Formula & Symmetry & System & Theory & Remark & Result & experiment \\
\hline
Heusler Co2MnGa & Fm-3m & +2% biaxial strain in the (111) plane & vdW-DF-cx & - & magnetic moment 1.03 Bohr magnetons per atom & unstrained Co2MnGa (L21 full Heusler (Cu2MnAl type), Fm-3m): saturation moment per atom = 1.012 μB (magnetometry) \\
RhBa & P6₃/mmc, no. 194 & - & HSE & - & Debye temperature from elastic constants 166.8 K & - \\
TiZn2Ga & P4/mmm & - & vdW-DF2 & without LO-TO splitting & ω_max(Γ) 226 cm^-1 & - \\
TlCdAs₃O₆ & R3, no. 146 & - & GGA-PBEsol & - & elastic stiffness c33 42.76 GPa; elastic stiffness c44 12.51 GPa; polycrystalline Poisson's ratio ν (Hill average) 0.315; longitudinal sound velocity vl (polycrystalline) 2.809 km s⁻¹; polycrystalline shear wave velocity 1.460 km s⁻¹; Debye temperature from elastic constants 181.1 K & - \\
InGaSeTe & P3m1 & - & r²SCAN+D4+SOC & - & formation enthalpy -0.50 eV per atom & - \\
Cs2NaLiSe2 & P-4m2 & - & WC & - & formation enthalpy -1.31 eV per atom & - \\
Al₂Mg₂Sr & I4/mmm, no. 139 & with the lattice vectors of SrMg₂In₂ & PET-MAD-S 1.6 (machine-learned potential) & doubtful: it relaxed to a cell whose proportions differ from the given one's by over 8% & min. optical phonon freq. at Γ (imag. as negative) -95.23 cm^-1 & - \\
In₃CuLa₄ & Pmm2, no. 25 & uniaxially strained by +1% along [010], zero transverse strain & r²SCAN & - & mean distance to the closest neighbouring atom 2.997 Å; minimum first-shell coordination distance d_min of La 3.030 Å; maximum distance from La to its first-shell neighbors 4.010 Å & - \\